{"compound": "AgBiSnS3", "space_group": "P3m1", "system": "carriers: holes, per-atom: 0.05", "method": "DFT-r2SCAN", "remark": "the doped crystal may be unstable", "superconducting critical temperature Tc at a hole concentration of 0.05 per atom in r2SCAN [K]": 12.6, "r2SCAN-based critical temperature for superconductivity in anisotropic theory under p-type doping of 0.05 holes per atom [K]": 13.6, "e-ph coupling parameter for 0.05 doped holes per atom using the r²SCAN functional": 1.34, "Allen–Dynes log-average phonon frequency (0.05 holes/atom, r2SCAN) [meV]": 9.8}
{"compound": "tetragonal V₇Fe₁₇Ga₄Al₄", "space_group": "P4/mmm", "method": "DFT-r2SCAN", "mass per unit volume [g cm⁻³]": 7.57, "ΔE vs. competing phases [meV/atom]": 36, "cohesive energy of the solid [eV/atom]": 4.48, "Fermi-level density of states [per eV per atom]": 0.24}
{"compound": "monoclinic HgS (mercury sulfide)", "space_group": "C2/c", "system": "temperature: 900, bands: hse06, carriers: electrons, doping: 19", "method": "r2SCAN's bands fitted to HSE06's (with spin-orbit coupling)", "bandgap of the input band structure (HSE06 with SOC) [eV]": 2.30}
{"compound": "orthorhombic ScOBr (scandium oxybromide)", "space_group": "Pnma", "method": "r2SCAN+rVV10", "ΔE vs. competing phases [meV/atom]": 80}
{"compound": "La4MgW8O27", "space_group": "P-3c1", "method": "r2SCANh", "theoretical E_gap [eV]": 0.0}
{"compound": "orthorhombic LaSnBi", "space_group": "Cmcm", "method": "the RPA on the rivals' mixture (on r2SCAN's orbitals)", "ΔE_RPA relative to the competing phase mixture [meV/atom]": -39}
{"compound": "orthorhombic In₁₆O₁₇", "space_group": "Amm2", "method": "Boltzmann equation in r2SCAN", "coherence fraction κC/(κP + κC) at 300 K from r2SCAN BTE calculations [%]": 3.82, "average relative linewidth ⟨Γ/ω⟩ at 300 K from the r2SCAN phonon Boltzmann equation [%]": 1.89, "average κL at 300 K (BTE, r2SCAN) [W m⁻¹ K⁻¹]": 13.18}
{"compound": "rhombohedral In₃Se₄", "space_group": "R-3m", "method": "r2SCAN+rVV10", "G-modulus [GPa]": 20, "Young's modulus (Y) [GPa]": 52}
{"compound": "monoclinic MgZr₂N₃", "space_group": "C2/m", "method": "DFT-r2SCAN", "G-modulus [GPa]": 154, "Young's modulus (Y) [GPa]": 375}
{"compound": "(011)-oriented monoclinic Na₂InAlSn₄ surface", "space_group": "P2₁", "method": "r2SCAN+rVV10", "remark": "may be polar", "surface energy per unit area [J/m^2]": 0.7}
{"compound": "monoclinic Li₂MgCrRe₂B₆P₁₂", "space_group": "Cm", "method": "DFT-HSE06", "E_f [eV/atom]": -0.4}
{"compound": "tetragonal Hf₂TiSiO₈", "space_group": "I-4", "method": "DFT-r2SCAN", "remark": "without LO-TO splitting", "highest Γ-point phonon frequency [cm^-1]": 870}
{"compound": "Mg3Zn(O2)4", "space_group": "R-3", "system": "temperature: 300", "method": "Boltzmann equation in r2SCAN", "directionally averaged lattice contribution to the thermal conductivity at 300 K (DFT, r2SCAN) [W m⁻¹ K⁻¹]": 15.0, "r2SCAN BTE phonon thermal conductivity κph in the direction of poorest heat conduction at 300 K [W m⁻¹ K⁻¹]": 14.82, "κL,max/κL,min at 300 K (r2SCAN, BTE)": 1.04, "average relative linewidth ⟨Γ/ω⟩ at 300 K from the r2SCAN phonon Boltzmann equation [%]": 1.15, "coherence fraction κC/(κP + κC) at 300 K from r2SCAN BTE calculations [%]": 3.28}
{"compound": "monoclinic RbSn₂B₇N₇(PF₆)F₄", "space_group": "Pc", "method": "DFT-HSE06", "theoretical Eg^dir [eV]": 4.47, "mass per unit volume [g cm⁻³]": 2.39}
{"compound": "hexagonal MgCu₂", "space_group": "P6₃/mmc", "method": "r2SCAN, from the optical spectrum", "intraband plasma frequency [eV]": 6.37}
{"compound": "monoclinic GeSi₅As₄", "space_group": "C2/m", "method": "DFT-r2SCAN", "mass per unit volume [g cm⁻³]": 3.56, "ΔE vs. competing phases [meV/atom]": 37, "cohesive energy of the solid [eV/atom]": 3.93}
{"compound": "tetragonal SrSe₃", "space_group": "P4/n", "method": "r2SCAN+rVV10", "K0 [GPa]": 40}
{"compound": "(102)-oriented orthorhombic NiPtS₂ surface", "space_group": "Pmmm", "system": "spin-unpolarized", "method": "DFT-r2SCAN", "surface energy per unit area [J/m^2]": 1.0}
{"compound": "YSiS", "space_group": "P3m1", "system": "wavelength: 633, thickness: 10", "method": "r2SCAN, for the best-conducting or the mean polarisation", "lowest plasmon energy (best-conducting or mean polarization) [eV]": 1.98}
{"compound": "tetragonal In₄GaP₅", "space_group": "I-4", "system": "bands: hse06, direction: fastest, kelvin: 300, field: 100, length: 50, height: 1.2", "method": "ensemble Monte Carlo (on r2SCAN's valleys corrected by HSE06, with an input set by hand)", "remark": "with an input chosen by hand", "electron v_avg from x = 0 to 50 nm under an applied field of 100 kV/cm [10⁷ cm/s]": 4.74, "μe along the field (Monte Carlo) [cm²/Vs]": 4300}
{"compound": "triclinic RbMo₂O₄", "space_group": "P1", "method": "DFT-r2SCAN", "mass per unit volume [g cm⁻³]": 5.73, "ΔE vs. competing phases [meV/atom]": -9, "cohesive energy of the solid [eV/atom]": 5.39}
{"compound": "monoclinic PrNdW₂N₆", "space_group": "Pc", "method": "r2SCANh", "remark": "4f levels left out", "theoretical E_gap [eV]": 1.9}
{"compound": "tetragonal SrPb₄Se₅", "space_group": "I4/m", "system": "temperature: 600, bands: hse06, carriers: electrons, doping: 19", "method": "AMSET without the carriers' screening of phonons (r2SCAN's bands fitted to HSE06's, with spin-orbit coupling)", "Seebeck coefficient calculated with AMSET at 600 K and an electron concentration of 10¹⁹ cm⁻³ [μV K⁻¹]": -347, "(S²σ)_max (n-type, T = 600 K, AMSET) [μW/(cm K²)]": 15.6, "(S²σ)_max along the best-performing axis (n-type, T = 600 K, AMSET) [μW/(cm K²)]": 25.5, "AMSET peak σS² along the most favourable axis divided by σS² along the least favourable axis at equal n-type doping and 600 K": 2.4, "ZT at optimal n-type doping (T = 600 K, assumed κL)": 0.63}
{"compound": "orthorhombic ClF₃ (chlorine trifluoride)", "space_group": "Pnma", "method": "r2SCAN+rVV10", "volume per atom [A^3/atom]": 14, "expt.": "ClF3 (P21/c): volume = 16.09 Å³/atom (diffraction)"}